Simulation summary

Formula & Space group & Method & Remark & B0 [GPa] & experiment \\
\hline
Co₄Ni₅ & I4/mmm & GGA-PBEsol & - & 237 & - \\
Mo6IrPt & P4/mmm & GGA-PBEsol & - & 294 & - \\
NbZn₂ & I4/mmm & GGA-PBEsol & - & 140 & - \\
CsGeO₆I & P312 & GGA-PBEsol & - & 57 & - \\
RePd₈ & I4/mmm & GFN1-xTB (tight binding) & - & 143 & - \\
ZnPt₂In & Pmm2 & GGA-PBEsol & - & 176 & - \\
ZrVC2 & P63/mmc & MACE-MPA-0 (machine-learned potential) & doubtful: it relaxed to a cell whose proportions differ from the given one's by over 8% & 283 & - \\
Ta₅Rh & P4/mmm & HSE12 & - & 228 & - \\
Ti2CuPdAl2 & C2/m & SevenNet-0 (machine-learned potential) & - & 126 & - \\
FeNiSi₈ & Cmmm & r²SCAN & - & 146 & - \\
K₂CaCdP₂ & P4̄m2 & PET-OMat-S (machine-learned potential) & - & 27 & - \\
Ti₃Ge₅As & C2 & PET-MAD-S 1.6 (machine-learned potential) & - & 100 & - \\
SrOsRuO6 & P312 & SOGGA11 & - & 82 & - \\
TiZrGe & Ima2 & MACE-MPA-0 (machine-learned potential) & - & 112 & - \\
MgScGe2 & P4/mmm & HSE & - & 75 & - \\
Hg₄CdS₅ & R3m & GGA-PBEsol & - & 61 & - \\
CuInPd & P2₁/m & MACE-MPA-0 (machine-learned potential) & - & 115 & - \\
InPO4 & I-4 & GGA-PBEsol & - & 18 & InPO4 (Cmcm): bulk modulus = 97 GPa (powder, synchrotron XRD in a diamond anvil cell) \\
RbLi₂Bi & Pmmn & PBEsol+SOC & - & 15 & - \\
SrAg₂PtGe & I4mm & PET-OMat-S (machine-learned potential) & - & 68 & - \\
Y₃Pt₂Ga & P4/mmm & GGA-PBEsol & - & 96 & - \\
AsSeBr & P21/m & rVV10 & - & 26 & - \\
W₂PtNi & Pmm2 & MACE-MPA-0 (machine-learned potential) & - & 300 & - \\
IrCu₃ & Pmm2 & PET-MAD-S 1.6 (machine-learned potential) & - & 184 & - \\